La₂RuAlO₆ (space group P4/mmm, tetragonal); SevenNet-l3i5 (machine-learned potential); volume 11.9 Å³ per atom
Ba2CaWO6 (space group Fm-3m), +0.8% biaxial strain in the (001) plane; PBEsol; volume 14.9 Å³ per atom [observed: unstrained Ba2CaWO6 (I4/m): volume 14.76 Å³/atom (diffraction)]
LiMnNbO4 (space group P4322); PBE; volume 11.8 Å³ per atom
NbW₂ (space group I4/mmm, tetragonal); PBE; volume 16.7 Å³ per atom
WSeTe (space group P6₃mc, hexagonal); PBE+D3(BJ); volume 21.8 Å³ per atom
NiAs-type PtSb (space group P6₃/mmc, hexagonal); PBEsol; volume 20.6 Å³ per atom [observed: volume 20.10 Å³/atom (diffraction)]
K2NiF4-type Sr₂HfO₄, under biaxial strain of +1.6% in the (100) plane; MACE-MPA-0 (machine-learned potential); volume 15.9 Å³ per atom
RuCo3PtSi10 (space group Imm2); MACE-MPA-0 (machine-learned potential); volume 14.0 Å³ per atom
ordered Al₀.₅In₀.₅GaS₃ (space group R3, rhombohedral), under biaxial strain of -1.2% in the (0001) plane; PBEsol; volume 18.5 Å³ per atom
A-type Y₂O₃, under biaxial strain of +2% in the (112̄0) plane; PBEsol; volume 13.5 Å³ per atom [observed: unstrained Y2O3 (Ia-3): volume 14.81 Å³/atom (diffraction)]
BiPd (space group Cmc21), -0.8% biaxial strain in the (100) plane; SevenNet-l3i5 (machine-learned potential); volume 21.9 Å³ per atom [observed: unstrained BiPd (Cmc21): volume 20.90 Å³/atom (diffraction)]
Mo3CrN4 (space group P-3m1), -0.8% uniaxial strain along [1-100]; r2SCAN; volume 9.5 Å³ per atom
Ge₃Si₂C (space group Imm2, orthorhombic), uniaxial strain ε = +3% along [001]; GFN1-xTB (tight binding); volume 19.3 Å³ per atom
Cs₅Sr₂As₃ (space group I4/mmm, tetragonal); PET-MAD-S 1.6 (machine-learned potential); volume 42.1 Å³ per atom
ordered Zr₀.₅Ti₀.₅O₂ (space group I4̄m2, tetragonal); AM05; volume 12.8 Å³ per atom
Cr7MoN8 (space group Cm), +1.5% biaxial strain in the (001) plane; MACE-MPA-0 (machine-learned potential); volume 8.6 Å³ per atom
GeSi3O8 (space group C2), +1.6% biaxial strain in the (001) plane; LDA; volume 14.2 Å³ per atom
eta-Zr₄Ru₂N, pressurized to 4 GPa; PBEsol; volume 16.1 Å³ per atom
Sn3N4 (space group I-43d), at 15 GPa; PBEsol; volume 11.9 Å³ per atom
B2 CoAl, pressurized to 6 GPa; PBEsol; volume 11.0 Å³ per atom
K3NaTe2O6 (space group P-3); PBEsol; volume 18.0 Å³ per atom
MnNi₃Al₂ (space group I4/mmm, tetragonal), ordered I4/mmm structure with 56% unlike-atom pairs; PBEsol; volume 11.7 Å³ per atom
ScSb₃Se₃Te₃ (space group Cm, monoclinic), pressurized to 2 GPa; PBE; volume 28.9 Å³ per atom
Pt₆FeNi₇ (space group P4/mmm, tetragonal); PBE; volume 13.1 Å³ per atom